{"compound": "cubic indium monosulfide", "space_group": "Fm-3m, #225", "method": "PBEsol", "volume [Å³ per atom]": 21.8, "measured": "InS (Pnnm): volume = 23.29 Å³/atom (diffraction)"}
{"compound": "tetragonal Cs2PbI2Br2", "space_group": "I4/mmm, #139", "method": "r2SCAN+rVV10", "volume [Å³ per atom]": 46.5}
{"compound": "orthorhombic PbHf2O5", "space_group": "Amm2, #38", "method": "HSE06", "volume [Å³ per atom]": 14.2}
{"compound": "trigonal Ta2BBr2", "space_group": "P-3m1, #164", "method": "r2SCAN+rVV10", "volume [Å³ per atom]": 18.8}
{"compound": "cubic LuTi3H8", "space_group": "Pm-3m, #221", "method": "r²SCAN", "volume [Å³ per atom]": 7.9}
{"compound": "orthorhombic CsSrPSe4", "space_group": "Pnma, #62", "method": "r2SCAN+rVV10", "volume [Å³ per atom]": 31.4}
{"compound": "trigonal YSbSiO6", "space_group": "P312, #149", "method": "HSE06", "volume [Å³ per atom]": 11.5}
{"compound": "tetragonal LiSrIn2", "space_group": "P4/mmm, #123", "method": "r2SCAN+rVV10", "volume [Å³ per atom]": 27.3}
{"compound": "chalcopyrite zinc tin phosphide", "space_group": "I-42d, #122", "method": "r²SCAN", "volume [Å³ per atom]": 22.6}
{"compound": "rhombohedral AgH3F4", "space_group": "R-3, #148", "method": "r2SCAN+D4", "volume [Å³ per atom]": 9.7}
{"compound": "τ-zirconium hydrogen phosphate", "method": "r²SCAN", "volume [Å³ per atom]": 13.3}
{"compound": "rhombohedral LuYS2", "space_group": "R-3m, #166", "method": "r²SCAN", "volume [Å³ per atom]": 20.2}
{"compound": "orthorhombic ScTeBr", "space_group": "Pmmn, #59", "method": "r2SCAN+rVV10", "volume [Å³ per atom]": 30.3}
{"compound": "rhombohedral Y5C3H4", "space_group": "R-3m, #166", "method": "r²SCAN", "volume [Å³ per atom]": 14.4}
{"compound": "cubic LiBeGe", "space_group": "F-43m, #216", "method": "PBE", "volume [Å³ per atom]": 14.0}
{"compound": "cubic In2ZrBr6", "space_group": "Fm-3m, #225", "method": "r²SCAN", "volume [Å³ per atom]": 32.9}